Calculated properties

At the DFT-PBEsol level, monoclinic BeLiN (P21/c, no. 14) shows a cell volume per atom of 8.4 A^3/atom. As measured, BeLiN (P21/c) has a volume of 8.58 Å³/atom (diffraction).